behierite (BTaO4) by PET-MAD-S 1.6 (machine-learned potential) → atomic volume 8.8 Å³/atom [experiment: volume 8.82 Å³/atom (diffraction)]
antimony orthophosphate (space group P21/m), Ge replacing P, substituted fraction x = 1/4 by MACE-MPA-0+D3(BJ) (machine-learned potential) → substitution energy E_sub 3.34 eV
AlIn3Se4 (space group P1), ultrathin sheet, 4 layers thick by r2SCAN+D3(BJ) (remark: doubtful) → CBM depth below vacuum 3.89 eV
TiMoAl6 (space group C2/m), Pb replacing Mo, substituted fraction x = 1/6 by r2SCAN+rVV10 → mean density of states in a window of roughly ±0.4 eV centred on E_F 0.328 states/eV per atom
CsCl-type LiHg by MACE-MPA-0 (machine-learned potential) → shear modulus (VRH average) 17.99 GPa, aggregate Young's modulus Y (VRH) 44.74 GPa, elastic stiffness c11 42.01 GPa, elastic stiffness c12 22.59 GPa, elastic stiffness c44 27.17 GPa, Poisson's ratio (Voigt–Reuss–Hill average) 0.243
Ti2CSn MAX phase, In replacing Sn, +1.6% biaxial strain in the (0001) plane (indexed on the ordered cell), 1 in 8 by optB86b-vdW (remark: doubtful: it includes the strain energy of another functional's geometry) → substitution energy E_sub 0.18 eV
fluorite-type lutetium dihydride (space group Fm-3m), Ta replacing Lu, substituted fraction x = 1/8 by DFT (PBEsol) → substitution energy E_sub 1.83 eV
TaNbMo2S8, ultrathin sheet by DFT (PBEsol) (remark: doubtful: it includes the strain energy of another functional's geometry) → mixing energy relative to isostructural NbMoS4 and TaMoS4 sheets -0.360 meV atom⁻¹
hafnium pentatelluride (space group Cmcm), ultrathin sheet, 1-layer by DFT-LDA → E_vac − E_F 4.61 eV
HfSnS2Se2 (space group P2/m) by PBE+D3(BJ) → unit-cell parameter a 5.893 Å, cell parameter along the b axis 3.705 Å, unit-cell edge length c 6.471 Å, ρ 6.104 g/cc, average distance from each atom to its closest neighbor 2.601 Å, lattice parameter β (conventional cell) 91.65 degrees
alpha-quartz GeO2 (space group P3221), (10-11) surface, 10.5 Å film by DFT (PBE) → average distance from each atom to its closest neighbor 1.765 Å, film thickness (nucleus to nucleus) 9.361 Å, smallest interatomic separation 1.671 Å
Zn6Te2SSe3 (space group C2) by Stillinger-Weber (force field) → bulk modulus K 76 GPa
CoCu (space group P-6m2), (11-20) face, t_film = 7.4 Å by DFT (PBE) → magnetic moment per atom 0.82 Bohr magnetons per atom
MgZnI4 (space group P2/m), ultrathin sheet, 1-layer by GLLB-SC → theoretical band gap 3.21 eV
Cd6SeS2Te3 (space group P31m) by PET-OMat-S (machine-learned potential) → E_form -0.52 eV/atom
Ti2CSi (space group P21/m), (100) surface, 4.7 Å film by DFT (PBE) → E_vac − E_F 4.35 eV
zinc telluride, thin (10-10)-oriented layer, t ≈ 11 Å, outermost Te atoms replaced with S by DFT (PBEsol) → CBM depth below vacuum 4.08 eV
ZrTiSeS5, ultrathin sheet by HSEsol → theoretical band gap 1.46 eV
NbTaC (space group P3m1), (11-20) surface, 7.8 Å film by DFT (PBE) → γ_surf 3.22 J m⁻²
In2GaAsSb2 (space group P3m1), (11-20) face, t_film = 4.4 Å by DFT (r2SCAN) → E_vac − E_VBM 5.12 eV
HfZrO4 (space group P21) by PBE0@PBE → theoretical widest band gap in the vicinity of the Fermi level 6.394 eV, theoretical HOMO-LUMO energy gap ΔE_HL 6.394 eV
Zn2AsBr (space group R3m), (11-20) face, t_film = 8.1 Å by r2SCAN+rVV10 → γ_surf 0.35 J m⁻²
AlBCO (space group P3m1), ultrathin sheet, 1-layer by rev-vdW-DF2 (remark: doubtful) → E_vac − E_VBM 4.60 eV
TiNiGe2 (space group Pmn21), (0 1 0) face, t_film = 11.5 Å by DFT (PBEsol) → mean density of states in a window of roughly ±0.2 eV centred on E_F 0.543 states/eV per atom
InGaS2 (space group P-3m1), ultrathin sheet, 3 layers thick by r2SCAN+D4 (remark: doubtful) → CBM depth below vacuum 4.58 eV
InGaAsSb (space group Pm), neutral vacancy on the As sublattice (next to 3 Ga and 1 In), periodic cell with 32 atoms by DFT (PBEsol) → theoretical HOMO-LUMO energy gap ΔE_HL 0.000 eV
LuTiO3Cl (space group C2/m) by DFT (PBE) → smallest interatomic separation 1.847 Å
CdO (space group F-43m), (110) surface, 3.6 Å film by DFT (PBEsol) → CBM depth below vacuum 4.78 eV
ScAlAs2 (space group R-3m), (11-20) surface, 7.6 Å film by WC (remark: doubtful: it includes the strain energy of another functional's geometry) → γ_surf 1.00 J m⁻²
InAl3N4 (space group P3m1), (11-20) surface, 8.0 Å film by DFT-LDA → theoretical band gap 1.43 eV
L10 NiFe, (1 1 0) face, t_film = 5.3 Å by DFT (PBEsol) → maximum local spin moment 2.957 μB
Pb3S2Se (space group P-3m1), Cl replacing S, substituted fraction x = 1/8 by DFT (PBEsol) (remark: doubtful) → substitution energy E_sub -0.18 eV